[HSE06] InNiO3(11-20) surface (R3c), 10.4 Å film: electron affinity = 6.33 eV
[LDA] NbNi2Al(110) surface (P4/mmm), 17.6 Å film (remark: doubtful: it includes the strain energy of another functional's geometry): surface energy per unit area = 2.31 J m-2
[PBEsol] Lu2Ge2O7 (C2/m): cell volume per atom = 13.5 Å³/atom [measured: Lu2Ge2O7 (P41212): volume = 12.57 Å³/atom (diffraction)]
[r2SCAN] Be2SeTe (P-4m2), neutral native beryllium interstitial (Be(i)), 32-atom cell: maximum change in position of a host atom = 0.069 Å